DFT (r2SCAN) gives MgGeAs₂ (space group I4̄2d, No. 122) an atomic volume of 24.6 Å^3/atom.

DFT (PBEsol) gives In5GaP6 (space group C2) an atomic volume of 24.4 Å^3/atom.

PET-OMAD-S (machine-learned potential) predicts that V₅Au (space group P2/m, No. 10) has an atomic volume of 13.5 Å^3/atom.

vdW-DF2 predicts that Mn₂CoNi₁₂ (space group C2/m, No. 12) has an atomic volume of 12.0 Å^3/atom.

DFT (PBEsol) gives BaAlSiF (space group P4/nmm, No. 129) an atomic volume of 21.1 Å^3/atom.

r2SCAN+D3(BJ) gives BiNO₄ (space group Aem2, No. 39) an atomic volume of 13.2 Å^3/atom.

DFT (r2SCAN) gives Cs₂MgSnTe₄ (space group I4̄2m, No. 121) an atomic volume of 40.3 Å^3/atom.

PET-OMAD-S (machine-learned potential) gives Zr₅MoRh₄ (space group P4/mmm, No. 123) an atomic volume of 17.4 Å^3/atom.

DFT (PBEsol) predicts that TiPdSi (space group P6̄2m, No. 189) has an atomic volume of 14.5 Å^3/atom.

WC gives Ba₂Sr₄Bi₃O₂ (space group I4/mmm, No. 139) an atomic volume of 31.9 Å^3/atom.

DFT (PBEsol) predicts that La₂YLuO₄Te₂ (space group Amm2, No. 38) has an atomic volume of 19.8 Å^3/atom.

DFT (r2SCAN) predicts that Nb₅Te₄ (space group I4/m, No. 87) has an atomic volume of 22.2 Å^3/atom. Measurements on it find a volume of 21.63 Å³/atom (diffraction).